DFT results

formula & space group & case & method & remark & work function [eV] & experiment \\
\hline
monoclinic intermetallic Ta$_2$RuPt (001) surface & C2/m & 9.7 Å film & PBEsol & - & 4.4 & - \\
monoclinic zirconium molybdenum nitride Zr$_2$MoN$_3$ (100) surface & C2/m & 11.4 Å film & HSE06 & - & 3.6 & - \\
FeSi2 & Fm-3m & (110) surface, 5.7 Å film & TM & - & 4.8 & FeSi2 (Cmce): work function = 4.7 eV (film, ultraviolet photoelectron spectroscopy) \\
cubic intermetallic MgIr$_2$In (110) surface & Fm$\bar{3}$m & 8.9 Å film & optB88-vdW & - & 4.4 & - \\
intermetallic AuCu$_2$Zn & - & film, in (100) orientation,, about 8 Å thick, with Hg for the outermost Au & SG4 & - & 4.4 & - \\
tetragonal yttrium iridium gallium silicide YIr$_2$GaSi (100) surface & P4/nmm & 6.1 Å film & HSE12s & - & 4.3 & - \\
V & - & film, in (0001) orientation,, about 11 Å thick, with Mn for the outermost V & PBEsol & - & 4.5 & - \\
orthorhombic intermetallic Ti$_3$Ga (100) surface & Pmmn & 4.6 Å film & PBEsol & - & 4.4 & - \\
BaAu3Si & R3m & (11-20) surface, 6.8 Å film & PBEsol & doubtful: the cells may differ in a second way, such as a distortion that only some of them made, so their differences needn't come from the stated change & 3.9 & - \\
hexagonal intermetallic Mg$_2$Ga (10$\bar{1}$1) surface & P6$_3$/mmc & 10.6 Å film & PBEsol+D3(BJ) & - & 3.9 & - \\
CaAg2Sn & Pmmn & (100) surface, 12.2 Å film & HSE06 & - & 3.7 & - \\
Co & - & film, in (0001) orientation,, about 10 Å thick, with Rh for the outermost Co & r²SCAN & - & 5.1 & - \\
TiAu2Zn2 & Cmcm & (010) surface, 8.6 Å film & HSEsol & - & 4.4 & - \\
orthorhombic intermetallic Ru$_3$Rh (100) surface & Imm2 & 8.1 Å film & HSE06 & - & 4.4 & - \\
tetragonal lanthanum indium telluride La$_4$InTe$_3$ (100) surface & I4/mmm & 16.0 Å film & BLYP & - & 2.5 & - \\
BaMgAg & Pnma & (001) surface, 9.0 Å film & r²SCAN & - & 2.2 & - \\
tetragonal intermetallic CaAu$_2$In$_2$ (100) surface & I4/mmm & 6.5 Å film & PBEsol & - & 3.8 & - \\
AgIn4 & I4/m & (110) surface, 19.5 Å film & HSE06 & doubtful: the cells may differ in a second way, such as a distortion that only some of them made, so their differences needn't come from the stated change & 3.9 & - \\
CsRbAuP & Ama2 & (010) surface, 19.0 Å film & MS-B86bl & - & 1.9 & - \\
Fe5Ni & - & (010) film, about 15 Å thick ({110} on the underlying cubic axes), with Ru for the outermost Fe & HSE06 & doubtful: the result may owe much to the strain of another method's geometry & 4.6 & - \\
intermetallic Fe$_2$Co$_2$Pd & - & film, in (101) orientation,, about 11 Å thick (on the ordered crystal's own axes) & PBEsol & - & 4.4 & - \\
monoclinic intermetallic Ti$_2$Pt$_3$Zn (100) surface & C2/m & 12.3 Å film & HSE12 & - & 4.2 & - \\
tetragonal indium tin selenide InSn$_3$Se$_4$ (110) surface & P4/mmm & 8.9 Å film & LDA & - & 4.5 & - \\
scandium indium sulfide Sc$_2$InS & - & film, in (11$\bar{2}$0) orientation,, about 9 Å thick (on the ordered crystal's own axes), with Te for the outermost S & r²SCAN & - & 3.3 & - \\